Cu2V2O7 in Fdd2; r2SCAN+D3(BJ) (remark: not the ground state); volume: 13 Å³/atom; vs measured: volume = 12.67 Å³/atom (diffraction)
(101)-oriented PdIr$_{4}$Nb$_{5}$ surface in P4/mmm, tetragonal, d$_{slab}$ = 8.4 Å; SOGGA; work function: 4.2 eV
Al$_{2}$Ga$_{3}$InP$_{6}$ in C2, monoclinic; DFT (LDA); theoretical widest gap near the Fermi level: 1.415 eV; theoretical gap between filled and empty levels: 1.415 eV
V3Co7 in C2/m, Cr substituting for V (next to 12 Co), 1 in 9; DFT-HSE06; density of states within about 0.4 eV of the Fermi level: 0.457 states/eV per atom
HfV2O6 in C2/m, (110) surface, 9.7 Å film; HISS; largest spin moment on one atom: 0.807 μB
PtCu6 in I4/mmm, neutral Cu vacancy (site 3 of 3), 35-atom cell, Pt-rich; DFT-r2SCAN; formation energy: 1.0 eV
SnGa$_{4}$Zn$_{3}$Ca$_{2}$ in P$\bar{4}$m2, tetragonal, neutral $\mathrm{C_{i}}$, supercell of 30 atoms; DFT-PBEsol; density of states within about 0.4 eV of the Fermi level: 0.290 states/eV per atom
Be2Pr2GeO7 in P-421m, (100) surface, 3.8 Å film; PBEsol+U+SOC (remark: not the ground state); largest spin moment on one atom: 1.877 μB
A15 IrTi$_{3}$, $\mathrm{Mg_{Ir}}$, 1/8 substitution; r2SCAN+SOC; density of states within about 0.4 eV of the Fermi level: 1.256 states/eV per atom
SnScY in P4/nmm, tetragonal, neutral $\mathrm{Sn_{Sc}}$, supercell of 24 atoms; DFT-r2SCAN; density of states within about 0.4 eV of the Fermi level: 0.845 states/eV per atom
Mg2Ga2S5 in P-3m1, sheet, 2 layers; HSE06+D3; ionization energy: 6.1 eV
(010)-oriented RhTaGe surface in Pnma, orthorhombic, d$_{slab}$ = 3.8 Å; DFT-r2SCAN; density of states within about 0.2 eV of the Fermi level: 0.798 states/eV per atom
BiPt$_{2}$Se$_{3}$ in R$\bar{3}$m, rhombohedral, neutral $\mathrm{v_{Bi}}$, supercell of 48 atoms; HSE06+D3(BJ); density of states within about 0.4 eV of the Fermi level: 0.314 states/eV per atom
(11$\bar{2}$0)-oriented AlNb$_{4}$C$_{2}$As surface in P$\bar{6}$m2, hexagonal, d$_{slab}$ = 8.0 Å; DFT-PBEsol; surface energy: 2.7 J/m2
Al$_{8}$PAs$_{7}$ in R3, rhombohedral, neutral $\mathrm{As_{Al}}$ (site 4 of 4), 64-atom simulation cell, with respect to the elemental phases; DFT (LDA) (remark: doubtful: it includes the strain energy of another functional's geometry); formation energy: 1.5 eV
VMgO$_{3}$ in Cmcm, orthorhombic, $\mathrm{Mo_{V}}$, 1/6 substitution; BEEF-vdW; theoretical widest gap near the Fermi level: 2.304 eV; theoretical gap between filled and empty levels: 0.721 eV
(101)-oriented Ru$_{3}$VGe$_{2}$ surface in P4/mmm, tetragonal, d$_{slab}$ = 8.5 Å; DFT-r2SCAN; mean distance to the nearest neighbour: 2.488 Å; distance between the film's outermost nuclei: 7.543 Å; shortest distance between two atoms: 2.352 Å
In$_{4}$Ni$_{3}$ in C2/m, monoclinic; MACE-MPA-0 (machine-learned potential); lowest optical phonon at the zone centre (negative if imaginary): 65.45 cm⁻¹
AlZnV$_{3}$TiC$_{2}$ in Cm, monoclinic; DFT-PBEsol; volume: 12 Å³/atom
(101)-oriented AgPd$_{4}$Ca$_{5}$ surface in P4/mmm, tetragonal, d$_{slab}$ = 10.3 Å; DFT-r2SCAN; density of states within about 0.2 eV of the Fermi level: 0.445 states/eV per atom
(110)-oriented CrTi$_{2}$Zr$_{2}$N$_{5}$ surface in I4mm, tetragonal, d$_{slab}$ = 8.7 Å; DFT-r2SCAN (remark: not the ground state); mean distance to the nearest neighbour: 2.062 Å; distance between the film's outermost nuclei: 6.846 Å; shortest distance between two atoms: 1.937 Å
YIr3 in C2/m, (100) surface, 8.6 Å film; DFT-HSE06; theoretical band gap: 0.0 eV; vs measured: bulk YIr3 (R-3m): band gap = 0 eV (a metal, no gap)
Ru2IrCo in P-6m2; SevenNet-l3i5 (machine-learned potential); elastic constant C44: 74.23 GPa; Poisson's ratio (Hill average): 0.357; longitudinal speed of sound in a polycrystal: 5.091 km/s; transverse speed of sound in a polycrystal: 2.399 km/s; elastic Debye temperature: 337.1 K
(11$\bar{2}$0)-oriented BiKSe$_{2}$ surface in R3m, rhombohedral, d$_{slab}$ = 6.3 Å; PBEsol+D3(BJ); ionization energy: 4.3 eV